Simulation summary

Calculations on SrMn2Sb2 in P-3m1 (+2% biaxial strain in the (0001) plane, other dimensions held) with GGA-PBEsol (remark: not the ground state) yield a N(E) within ~0.2 eV of EF of 1.273 states/eV per atom, a DOS spin polarization near EF of -53.73 %, a largest on-site spin moment of 3.530 μ_B, a total energy per atom referenced to zero strain of 5.448 meV atom⁻¹ and an average of the two in-plane principal stresses (tension taken as positive) of 1.168 GPa.
With r2SCAN+D4, we obtain for GaAlInBP4 in Pm, #6 a theoretical band gap Eg of 0.8 eV.
As measured, unstrained PbSe0.5Te0.5 (alloy, Fm-3m) has a band gap of 0.3 eV (300 K, optical gap). Calculations on ordered PbSe0.5Te0.5 in R-3m, #166 (biaxially strained by +3% in the (0001) plane) with HSE06 yield a theoretical min. direct gap of 1.008 eV, a total energy per atom referenced to zero strain of 11.73 meV atom⁻¹ and an average of the two in-plane principal stresses (tension taken as positive) of 1.912 GPa.
Calculations on Pd2NiIn4 in R-3m, #166 with optB86b-vdW yield a theoretical band gap Eg of 0.0 eV.
Calculations on LaScSe3 in Pnma, #62 with r²SCAN yield a lowest zone-centre optic mode frequency (negative when imaginary) of 39.05 cm^-1, a relative permittivity εr (electronic contribution, averaged over directions) of 8.301 and a directionally averaged long-wavelength refractive index of 2.881.
As measured, unstrained AlAs (zinc blende, F-43m) has a highest zone-centre phonon of 363 cm⁻¹ (Raman). With PET-OMat-S (machine-learned potential), we obtain for NiAs-type aluminum arsenide in P6_3/mmc, #194 ([0001] axis strained by +2%, remaining dimensions unchanged) (remark: without LO-TO splitting) an ω_max(Γ) of 299 cm^-1.
With r²SCAN, we obtain for Cs2SrMnI5Br in I4mm, #107 (remark: doubtful) an average electron effective mass of 1.54 m0.
Calculations on Lu2TeSeH2 in P-6m2, #187 (1/1 SL) with GGA-PBEsol yield a harmonic mean of the directional hole effective masses of 0.155 m0, a GH of 69.52 GPa, an isotropic Young's modulus in the Voigt–Reuss–Hill (VRH) scheme of 164.7 GPa, an elastic stiffness constant C11 of 172.1 GPa, an elastic stiffness constant C12 of 45.01 GPa and an elastic stiffness constant C13 of 41.77 GPa.
With r²SCAN, we obtain for Ti2AgCuAl2 in P-6m2 a volume of 16 Å³/atom.
Calculations on Ag2RuBr6 in Fm-3m, #225 with GGA-PBEsol (remark: not the ground state) yield a lowest zone-centre optic mode frequency (negative when imaginary) of -97.70 cm^-1.
Calculations on Na2SrS2 in P-3m1, #164 with PET-MAD-S 1.6 (machine-learned potential) yield a lowest zone-centre optic mode frequency (negative when imaginary) of 126.4 cm^-1, a Tr(κL)/3 at 300 K of 4.285 W m-1 K-1, a phonon thermal conductivity κph in the plane normal to c at 300 K of 4.716 W m-1 K-1, a c-axis κ_lat at 300 K of 3.423 W m-1 K-1 and a Tr(κL)/3 at 300 K with zero isotopic mass variance of 4.298 W m-1 K-1.
Calculations on CdMnP in P4/nmm, #129 with PBEsol+SOC yield a N(E) within ~0.2 eV of EF of 0.611 states/eV per atom, a largest on-site spin moment of 3.113 μ_B and a largest magnitude of the atomic orbital moment μL of 0.020 μ_B.
With HSE06, we obtain for Ga2AlAsSb2 in P3m1 (+0.75% uniaxial strain along [0001]) (remark: without LO-TO splitting) an ω_max(Γ) of 334 cm^-1.
With TM, we obtain for Mo2RuAg in P4mm, #99 (remark: doubtful: it includes the strain energy of another functional's geometry) a formation energy per atom of 0.4 eV atom⁻¹.
Calculations on Hf2VPd2 in I4/mmm with WC yield a theoretical band gap Eg of 0.0 eV.
Calculations on NiCuSn4 in P4/mmm, #123 (under +3.6% shear between [110] and [001]) with HSE12s yield a N(E) within ~0.2 eV of EF of 0.350 states/eV per atom and a shearing stress of 0.710 GPa.
Calculations on TaCrC in P3m1, #156 (biaxially strained by +1.5% in the (11-20) plane) with HSE06 yield a volume of 12 Å³/atom.
With SevenNet-0 (machine-learned potential), we obtain for TiGaSi in Cmcm, #63 a bulk modulus K of 123 GPa.
With HSEsol, we obtain for BaMnWO6 in P312 (+2% uniaxial strain along [11-20], other dimensions held) a net magnetic moment μ of 0.3 μB/atom.
Calculations on beta-SrGeP2O8 (+0.5% axial strain in the [010] direction) with r2SCAN+D3(BJ)-ATM yield a relative permittivity εr (electronic contribution, averaged over directions) of 2.807 and a directionally averaged long-wavelength refractive index of 1.675.
With LDA, we obtain for Y2RuTe in R-3m, #166 (remark: doubtful) an average Fermi velocity of 2.296 10⁵ m/s.
Calculations on Cd3Zn2Se3Te2 in Cm with N12 yield a theoretical band gap Eg of 0.5 eV.
Calculations on BaAgAsSe3 in P21/m with r²SCAN (remark: doubtful: the gap is so narrow that the bands may be inverted) yield a harmonic mean of the directional hole effective masses of 0.672 m0.
With r2SCAN+SOC, we obtain for Ti2Ru3PtAl2 in P4/mmm, #123 a volume of 14 Å³/atom.